Calculated properties

| crystal | space group | system | functional | result | expt. |
|---|---|---|---|---|---|
| hedenbergite (CaFeSi<sub>2</sub>O<sub>6</sub>) | - | - | BLYP, Reuss's bound, as under hydrostatic pressure | K<sub>0</sub> 88 GPa | bulk modulus = 120 GPa (hedenbergite, single crystal, 298 K, adiabatic) |
| Sc<sub>5</sub>Pb<sub>3</sub> | No. 193 | - | MS2 | mean atomic volume 23.9 Å3/atom | volume = 23.90 Å³/atom (diffraction) |
| Ba<sub>2</sub>ZrS<sub>4</sub> | No. 139 | - | RPBE | unit-cell edge length a 5.047 Å; lattice constant c 15.980 Å | a = 4.854, c = 15.911 Å (single crystal, 100 K, single-crystal X-ray diffraction) |
| α-ZrW<sub>2</sub>O<sub>8</sub> | - | - | DFT-HSE06 | unit-cell edge length a 9.199 Å | a = 9.155 Å (diffraction) |
| K2Si4O9 | P63/m | - | revTPSS | mean atomic volume 12.2 Å3/atom | volume = 12.00 Å³/atom (diffraction) |
| cubic double perovskite Ba<sub>2</sub>MgWO<sub>6</sub> | - | at the r2SCAN+D4 geometry | DFT-r2SCAN | optical permittivity ε<sub>opt</sub> 4.23 | - |
| titanite-type CaSi<sub>2</sub>O<sub>5</sub> | No. 15 | - | r²SCAN+D4, Reuss's bound, as under hydrostatic pressure | K<sub>0</sub> 177 GPa | bulk modulus = 178.2 GPa (titanite structure, A2/a, isothermal, high-pressure phase, K' fixed at 4, high-pressure X-ray diffraction) |
| β-NaFeO<sub>2</sub> | - | - | DFT-PBE | formation energy -1.53 eV atom⁻¹ | formation enthalpy = -698.3 kJ/mol (orthorhombic, 298 K) |